Formula  Space group  System  Functional  Calculated band gap Eg [eV]  experiment
GaBP2  No. 160  (0001) biaxial strain, ε = +1%  GW (G₀W₀@r2SCAN)  1.42  -
BaCaMgTe3  No. 63  (100) biaxial strain, ε = -3%  HSE06 hybrid DFT  2.03  -
Hg2SiGeTe2  No. 6  -  N12-SX  0.00  -
PdNb2S4Se2  No. 12  under uniaxial strain of -1% in the [010] direction  HSE06+D3(BJ)  0.00  -
ZnAl2Se4  No. 111  -  LDA+U  2.19  ZnAl2Se4 (I-4): band gap 3.52 eV (13 K, optical energy gap)
Rb2NaRhI4Br2  C2/m  -  r2SCAN+D3(BJ)  1.46  -
Li2KInCl6  No. 148  -  r2SCAN meta-GGA  4.62  -
TiNi2Cu  No. 119  -  HSE06 hybrid DFT  0.00  -
VPbO2  No. 166  under uniaxial strain of -1% in the [11-20] direction  PBEsol+SOC  0.00  -
Rb5Li3O4  No. 215  -  DD-RSH-CAM  4.17  -
Ti2ZrZn3  P4/mmm  -  HSE06 hybrid DFT  0.00  -
B4PAsSb2  No. 25  pressurized to 3 GPa  HSE06 hybrid DFT  0.87  -
CaPtN  No. 123  -  optB88-vdW  0.00  -
K2MgZnAs2  P-4m2  -  DFT (PBEsol)  0.57  -
SiC  No. 156  (11-20) plane strained biaxially by +3%, remaining dimensions unchanged  BEEF-vdW  1.77  unstrained SiC (6H, P63mc): band gap 3.03 eV (300 K)
CdMg3ZnS2Te3  Cm  -  HSE06 hybrid DFT  2.15  -
IrAl3  No. 13  -  LAK  0.00  -
MgZrO3  R32  -  HSE06 hybrid DFT  5.08  -
K3Ag3As2  No. 166  -  TASK  1.95  -
AsTeCl  No. 186  -  HSE06+D3(BJ)  1.59  -
MnBeZn2O4  No. 121  under uniaxial strain of -2.4% in the [110] direction  CAM-B3LYP  5.50  -
ScCu2GaO4  No. 164  (0001) plane strained biaxially by +2.25%, remaining dimensions unchanged  HSE06 hybrid DFT  2.24  -
InScAl3N5  R3m  +2.4% uniaxial strain along [0001]  HSE12  2.91  -
ScHfNi  No. 129  in the unit cell of YHfNi  r2SCAN meta-GGA  0.00  -
GeSb2Se4  No. 166  under uniaxial strain of -2.25% in the [0001] direction  rVV10  0.00  -
Rb2GeF2Cl4  No. 12  -  DFT (PBEsol)  3.03  -
Ta2Pd  Fmmm  -  HSE06 hybrid DFT  0.00  -
AgSb3  No. 123  in the unit cell of AgIn3  SG4  0.00  -
SiSnO4  P21/c  -  HSE06 hybrid DFT  4.05  -
Cu2MgSiTe4  No. 121  -  HSE06 hybrid DFT  1.56  -
NbPd6Sb  P4/mmm  -  TASK  0.00  -
Ru2Co  No. 15  -  DFT (PBEsol)  0.00  -